## PtLa8As3Te4 (R-3m)
HISS results
N(E) within ~0.4 eV of E_F: 0.506 states/eV per atom

## RhMgSr2O6 (R-3)
DFT-PBEsol results
remark: not the ground state
N(E) within ~0.4 eV of E_F: 0.502 states/eV per atom
spin polarization near the Fermi level: -2.94 %
highest spin moment of any atom: 0.919 μ_B

## TaAsSe (Immm)
AM05 results
N(E) within ~0.4 eV of E_F: 0.524 states/eV per atom

## InPtF6 (C2/m)
SG4 results
remark: doubtful: a missing or small moment may come from starting with too little spin, or none
N(E) within ~0.4 eV of E_F: 0.346 states/eV per atom

## Bi2SnBa2 (P4/mbm), neutral H interstitial, calculated in a cell of 30 atoms
WC results
N(E) within ~0.4 eV of E_F: 0.470 states/eV per atom

## Ag4Ca3Sr (Pmm2), neutral Ag vacancy (next to 2 Ag, 5 Ca and 2 Sr), calculated in a cell of 32 atoms
hybrid DFT (HSE06) results
N(E) within ~0.4 eV of E_F: 0.488 states/eV per atom

## Pd4Te (Fdd2)
hybrid DFT (HSE06) results
N(E) within ~0.4 eV of E_F: 0.465 states/eV per atom

## trinickel silicide (P6_3/mmc), Pt on the Ni site, on 1 of 18 sublattice sites
DFT-PBEsol results
N(E) within ~0.4 eV of E_F: 0.778 states/eV per atom

## Fe2Sr2LiN3 (C2/c)
DFT (r2SCAN) results
N(E) within ~0.4 eV of E_F: 0.094 states/eV per atom
highest spin moment of any atom: 2.484 μ_B

## SnZn5Y6 (Immm), neutral Y vacancy (next to 2 Sn, 6 Y and 6 Zn), calculated in a cell of 24 atoms
DFT-PBEsol results
N(E) within ~0.4 eV of E_F: 0.825 states/eV per atom

## Hf3Zr2S6Te4 (P1), neutral Te vacancy (site 3 of 4), 30-atom cell
HSE06+D3(BJ) results
N(E) within ~0.4 eV of E_F: 0.321 states/eV per atom

## Mo2NbVO10 (P4mm), neutral Mo vacancy, calculated in a cell of 28 atoms
hybrid DFT (HSE06) results
N(E) within ~0.4 eV of E_F: 0.079 states/eV per atom
spin polarization near the Fermi level: -100 %
total spin moment per cell: 2 μ_B
highest spin moment of any atom: 0.357 μ_B

## Sc6As2Te3Se (C2/m), neutral Sc vacancy (next to 2 As, 1 Se and 3 Te), calculated in a cell of 36 atoms
r²SCAN+SOC results
N(E) within ~0.4 eV of E_F: 0.450 states/eV per atom

## copper(II) oxide (P4_2/mmc)
hybrid DFT (HSE06) results
N(E) within ~0.4 eV of E_F: 0.385 states/eV per atom
G_H: 19.01 GPa
Young's modulus (Voigt–Reuss–Hill average): 54.82 GPa
second-order elastic constant C11: 195.7 GPa
second-order elastic constant C12: 108.4 GPa
second-order elastic constant C13: 127.0 GPa
measured: CuO (C2/c): shear modulus 47 GPa (polycrystal, measured elastic data extrapolated to full density), Young's modulus 125 GPa (polycrystal, measured elastic data extrapolated to full density)

## Zn3CuHf4 (P4/mmm), neutral Cu antisite on the Hf site (14-fold site), calculated in a cell of 32 atoms
rev-vdW-DF2 results
N(E) within ~0.4 eV of E_F: 0.703 states/eV per atom

## 1T-VSe2 (P-3m1), Ta substituting for V, 1 in 9
rVV10 results
N(E) within ~0.4 eV of E_F: 0.692 states/eV per atom
spin polarization near the Fermi level: 34.20 %
total spin moment per cell: 7.345 μ_B
highest spin moment of any atom: 0.973 μ_B

## Al7Ti3 (P-1), In on the Al site (site 3 of 4), on 1 of 21 sublattice sites
DFT-PBEsol results
N(E) within ~0.4 eV of E_F: 0.478 states/eV per atom

## SrMgAu2Ge2 (C2/m)
DFT (r2SCAN) results
remark: doubtful
N(E) within ~0.4 eV of E_F: 0.369 states/eV per atom

## InLa2SrN (P2/m)
hybrid DFT (HSE06) results
N(E) within ~0.4 eV of E_F: 0.380 states/eV per atom

## BiY4Te3 (I4/mmm)
hybrid DFT (HSE06) results
N(E) within ~0.4 eV of E_F: 0.459 states/eV per atom

## ZrPd6Zn (P4/mmm), neutral Zn vacancy, 32-atom cell
r²SCAN+D3(BJ) results
N(E) within ~0.4 eV of E_F: 0.648 states/eV per atom

## AgZr2S4 (I4_1/amd)
optB86b-vdW results
N(E) within ~0.4 eV of E_F: 0.406 states/eV per atom

## Ti2ScCa3O9 (P-3m1)
hybrid DFT (HSE06) results
N(E) within ~0.4 eV of E_F: 0.306 states/eV per atom
maximum zone-centre phonon frequency ω_max of the modelled cell: 851.0 cm⁻¹

## Pt2Nb3Zr3 (R32)
WC results
N(E) within ~0.4 eV of E_F: 0.814 states/eV per atom